Computed values

Calculations on hexagonal La2O3 [P-3m1] with GGA-PBEsol yield a static dielectric constant of 26.2. Experimentally, La2O3 (P-3m1) has a static permittivity of 30 (hexagonal).
Calculations on c-boron nitride (ε<sub>biax</sub> = +1% in the (001) plane) with GGA-PBE yield a static dielectric constant of 7.1. In the lab, unstrained BN (F-43m) shows a static permittivity of 7.1 (300 K, infrared reflectivity).
With GGA-PBE, we obtain for aluminum nitride (under biaxial strain of -2.4% in the (10-10) plane, other dimensions fixed) a static dielectric constant of 8.4. Measurements on unstrained AlN (P63mc) find a static permittivity of 8.8 (298 K).
Calculations on ordered Ge<sub>0.5</sub>Si<sub>0.5</sub>O<sub>2</sub> [Cmmm] (ε<sub>biax</sub> = +1% in the (100) plane) with GGA-PBE yield a static dielectric constant of 14.6.
Calculations on ordered Sn<sub>0.2</sub>Si<sub>0.8</sub>C [I-4m2] (ε<sub>biax</sub> = +1.5% in the (001) plane) with GGA-PBE (remark: doubtful) yield a static dielectric constant of 11.4.
Calculations on AgBr [F-43m] with GGA-PBE (remark: doubtful) yield a static dielectric constant of 7.6. Experimentally, AgBr (bromirite, Fm-3m) has a static permittivity of 12.4.
Calculations on CaF2 [Fm-3m] with PBE+D3 yield a static dielectric constant of 8.1. When CaF2 (Fm-3m) is measured, the static permittivity is 6.505 (fluorite, 81 K, TE011 dielectric resonator).
With GGA-PBE, we obtain for hexagonal cadmium telluride (remark: doubtful) a static dielectric constant of 12.4. In the lab, CdTe (zincblende, F-43m) shows a static permittivity of 10.2 (300 K).
With GGA-PBEsol, we obtain for magnesium orthotitanate [Fd-3m] (constrained to the Mg<sub>2</sub>SiO<sub>4</sub> lattice) a static dielectric constant of 8.2. In the lab, unstrained Mg2TiO4 (Fd-3m) shows a static permittivity of 16 (ceramic).
Calculations on cadmium chloride [Pnnm] with GGA-PBEsol yield a static dielectric constant of 12.0.
With GGA-PBEsol, we obtain for Ca1 Mg2 Sb2 [P-3m1] (ε<sub>biax</sub> = +1.2% in the (10-10) plane) a static dielectric constant of 17.3.
Calculations on GeSiC2 [P-6m2] (+1% uniaxial strain along [0001]) with r²SCAN+D3(BJ) yield a static dielectric constant of 10.9.
With DFT-LDA, we obtain for Al1 La2 O6 Y1 [R-3] a static dielectric constant of 28.3.
Calculations on Hg1 S2 Se1 Zn2 [Cm] with DFT-LDA (remark: doubtful) yield a static dielectric constant of 12.6.
With GGA-PBEsol, we obtain for ScCu2GaO4 [P-3m1] (at 3 GPa) a static dielectric constant of 11.7.
Calculations on Al2 Br1 P1 [R3m] with PBE+D3(BJ) (remark: doubtful) yield a static dielectric constant of 18.9.
With GGA-PBEsol, we obtain for C1 Ge1 S4 [I-4] a static dielectric constant of 9.4.
Calculations on SrPbTi2O6 [Pmm2] with r²SCAN (remark: doubtful: two programs disagree under PBEsol) yield a static dielectric constant of 95.4. Experimentally, SrPbTi2O6 (alloy, P4mm) has a static permittivity of 813 (298 K, dielectric measurement at 100 Hz).
With GGA-PBE, we obtain for Ag1 F2 H1 [R-3m] (remark: doubtful) a static dielectric constant of 8.0.
With PBE+D3(BJ), we obtain for ZrNCl [R-3m] (at 1.5 GPa) a static dielectric constant of 12.5.
With GGA-PBE, we obtain for YGaN2 [P3m1] (remark: doubtful) a static dielectric constant of 15.1.
Calculations on Mg2 N2 Sr1 [P4mm] with GGA-PBEsol yield a static dielectric constant of 23.3.
With GGA-PBEsol, we obtain for B1 Ge1 Li1 O4 [I-4] a static dielectric constant of 6.6. When it is measured, the static permittivity is 6.28 (polycrystal, 97% dense, Hakki-Coleman microwave resonator).
With DFT-LDA, we obtain for Mg5ZnO6 [P-3m1] a static dielectric constant of 11.2.